Calculated properties

| Formula | Space group | Case | expt. | Method | Remark | Result |
|---|---|---|---|---|---|---|
| PbMgF4 | Pmn21 | - | - | HSE06@PBE | - | calculated band gap 5.84 eV |
| dolomite-type CaB2SnO6 | - | -1.5% biaxial strain parallel to (10-10), zero out-of-plane strain | - | PBE | - | mean electron mass 0.72 m_e |
| KScZr2O6 | Pmm2 | at 12 GPa | - | r2SCAN | - | volume 13.0 Å³/atom |
| Si5 W1 Zr4 | R-3m, #166 | - | - | r2SCAN | - | volume 18.8 Å³/atom |
| MnCoPtNi | Imma | - | - | PBEsol | - | volume 12.1 Å³/atom |
| Cd4ZnO5 | I4/mmm | - | - | PBE | - | density 7.556 g/cm³; mean distance to the nearest neighbour 2.263 Å; lattice constant a 3.347 Å; lattice constant c 23.35 Å; mean distance from the Cd site to its 6 nearest neighbours 2.373 Å |
| Hf2 K1 La1 O6 | P4/mmm, #123 | - | - | PBE | without LO-TO splitting | top optical phonon 750 cm-1 |
| Al1 C2 V1 | P3m1, #156 | under biaxial strain of +1% in the (0001) plane | - | PET-OMAD-S (machine-learned potential) | - | volume 10.6 Å³/atom |
| ScRuGe2 | Fm-3m | - | - | revPBE | - | energy of formation -0.36 eV/atom |
| AlN | P-6m2 | - | AlN (2H, P63mc): band gap = 6.2 eV (300 K) | HSE03 | - | calculated band gap 2.79 eV |
| As3 P1 S12 Zr2 | Pm, #6 | sheared by +0.75% between the [001] and [010] axes | - | LDA | doubtful | hole mass (harmonic mean over directions) 0.818 m_e |
| In | I4_1/amd, #141 | - | In (I4/mmm): volume = 26.14 Å³/atom (diffraction) | r2SCAN | - | volume 27.5 Å³/atom |
| cubic perovskite BaTiO3 | - | under biaxial strain of -1.6% in the (001) plane | unstrained BaTiO3 (Pm-3m): band gap = 3.41 eV (thermal gap from high-temperature equilibrium conductivity (above 600 C), conductivity minimum vs PO2) | LDA | - | calculated band gap 1.72 eV |
| Ti5MnSn3 | P63/mcm | - | - | PBE | - | lattice constant a 8.241 Å; lattice constant c 5.499 Å |
| lithium niobate-type ZnGeO3 | - | under biaxial strain of -2% in the (10-10) plane | - | PET-OMat-S+D3(BJ) (machine-learned potential) | - | energy relative to the unstrained cell 8.954 meV/atom; mean in-plane stress, positive in tension -7.559 GPa |
| Ba1 O6 Pb1 Ti2 | Pmm2, #25 | under biaxial strain of -3% in the (001) plane | - | PBEsol | - | longest distance from Ba to its first shell of neighbours 3.199 Å; strain normal to the (001) plane 9.307 % |